First-principles data

SevenNet-0 (machine-learned potential) predicts that KCs3P2O6F2 (Pmn21, No. 31) has a volume per atom of 20.8 Å^3/atom.
MACE-MPA-0 (machine-learned potential) gives Li2ZnSi2O6 (P2) a volume per atom of 13.0 Å^3/atom.
r²SCAN gives NaHS (P21/m, No. 11) a volume per atom of 16.8 Å^3/atom.
GGA-PBE predicts that Nowotny–Juza ZnLiP has a volume per atom of 15.8 Å^3/atom. As measured, ZnLiP (F-43m) has a volume of 16.08 Å³/atom (diffraction).
PBE+D3(BJ) predicts that ZrSeTe (P3m1, No. 156) has a volume per atom of 26.5 Å^3/atom.
PET-OMat-S+D3(BJ) (machine-learned potential) predicts that MoWS4 (Cm, No. 8) has a volume per atom of 17.6 Å^3/atom.
r²SCAN gives Ru3AlSc4 (Im-3m, No. 229) a volume per atom of 17.0 Å^3/atom.
GGA-PBE predicts that Ni2Ru2SiGe (P3m1, No. 156) has a volume per atom of 12.6 Å^3/atom.